compound & space group & system & functional & remark & result & measured \\
\hline
gadolinium lutetium scandium oxide Gd$_{4}$LuSc$_{3}$O$_{12}$ & P$\bar{1}$, no. 2 & - & HSE06 & - & total magnetic moment per atom 1.40 μB/atom & - \\
SnPtS4 & C2/m & - & r²SCAN & - & electron effective mass 0.44 m0 & - \\
NbVO5 & Cm & (010) surface, 3.7 Å film & PBEsol & - & electron affinity χ 4.69 eV & - \\
ordered Ge$_{1.5}$Si$_{1.5}$N$_{4}$ & P$\bar{6}$, no. 174 & - & PBEsol & - & calculated largest energy gap near the Fermi level 3.403 eV; calculated E$_{LUMO}$ − E$_{HOMO}$ 3.403 eV & - \\
AlBN$_{2}$ & - & (11-20) film, ~9 Å thick ({110} of the parent cubic lattice) & PBEsol & - & calculated lowest direct band-gap energy E$_{dir}$ 2.589 eV & - \\
MgZnSi2O6 & R3 & In substituting for Mg, 1 in 4 & PBEsol & doubtful & net spin magnetization integrated over the cell 0.411 μ_B; highest spin magnetic moment among all atomic sites 0.133 μ_B & - \\
LiBiCl$_{2}$Br$_{2}$ & Cmmm, no. 65 & sheet, layer count 3 & PBE+D3(BJ) & - & valence band maximum below the vacuum level 6.77 eV & - \\
2H-tungsten(IV) telluride & - & sheet, layer count 2 & HSE06@PBE & - & valence band maximum below the vacuum level 4.66 eV & - \\
beta-AgMgSb & P4/nmm, no. 129 & - & PBE+D3 & doubtful: it includes the strain energy of another functional's geometry & heat of formation -0.15 eV atom⁻¹ & - \\
Ni3RuAl4 & Im-3m & - & PBEsol & - & longitudinal sound speed in the polycrystalline material 6.644 km/s; speed of sound (shear waves, polycrystal) 3.464 km/s; θ$_{D}$ from elastic constants 502.2 K & - \\
TaMoS3Te & P3m1 & neutral Te vacancy, 24-atom cell, from the pure elements & r2SCAN+D3(BJ) & - & formation enthalpy 2.20 eV & - \\
InAlSbAs & Pmn21 & - & PBE & - & cell volume per atom 29.4 Å3/atom & - \\
lithium zirconium molybdenum oxide Li$_{2}$ZrMoO$_{6}$ & R$\bar{3}$, no. 148 & (11$\bar{2}$0) surface plane, film 5.1 angstroms in thickness & HSE06@PBE & - & calculated lowest direct band-gap energy E$_{dir}$ 5.328 eV & - \\
calcium zinc fluoride CaZnF$_{4}$ & Cmmm, no. 65 & (010) surface plane, film 7.1 angstroms in thickness & PBE0@PBE & - & valence band maximum below the vacuum level 10.51 eV & - \\
In$_{3}$Ga$_{3}$AsP$_{5}$ & Cm, no. 8 & - & PBEsol & - & ρ 4.687 g/cm^3; average nearest-neighbor distance 2.418 angstrom; a-axis lattice constant 6.965 angstrom; b lattice parameter 12.06 angstrom; lattice constant c 7.002 angstrom; lattice parameter β (conventional cell) 109.3 degrees & - \\
ordered GeS$_{0.5}$Se$_{0.5}$ & P2$_{1}$/m, no. 11 & sheet, layer number N = 1 & HSE06@PBE & - & calculated VBM–CBM gap 2.14 eV & bulk GeS0.5Se0.5 (alloy, Pnma): band gap 1.28 eV (optical absorption) \\
Mg$_{2}$SnSiN$_{4}$(100) surface & I$\bar{4}$, no. 82 & film 9.5 angstroms in thickness & PET-MAD-S 1.6 (machine-learned potential) & - & surface energy 3.14 J/m^2 & - \\
SiGe & R-3m & (10-10) surface, 4.6 Å film, hydrogen-capped & PBE & - & valence band maximum below the vacuum level 5.09 eV & - \\
tantalum vanadium carbide Ta$_{2}$VC$_{3}$ & Immm, no. 71 & - & PBEsol & - & cell volume per atom 10.3 Å3/atom & - \\
zinc blende aluminium antimonide(110) surface & - & film 19.8 angstroms in thickness & HSE06 & - & valence band maximum below the vacuum level 5.26 eV & ionisation energy 5.15 eV (single crystal, (110) face, photoelectric threshold) \\
GaAl$_{2}$P$_{2}$As & Imm2, no. 44 & - & PBEsol & - & ε$_{∞}$ (isotropic average) 9.573; static refractive index n(0) averaged over directions 3.094 & - \\
InGaAsSb(11$\bar{2}$0) surface & P3m1, no. 156 & film 6.6 angstroms in thickness & PBEsol & - & electron affinity χ 4.22 eV & - \\
ScVMnCo & P4mm & (110) surface, 4.1 Å film & PBEsol & doubtful & average DOS within approximately ±0.2 eV of the Fermi level 1.044 states/eV per atom & - \\
scandium aluminum nitride ScAl$_{5}$N$_{6}$ & C2/m, no. 12 & (010) surface plane, film 8.8 angstroms in thickness & vdW-DF-cx & - & calculated VBM–CBM gap 0.80 eV & - \\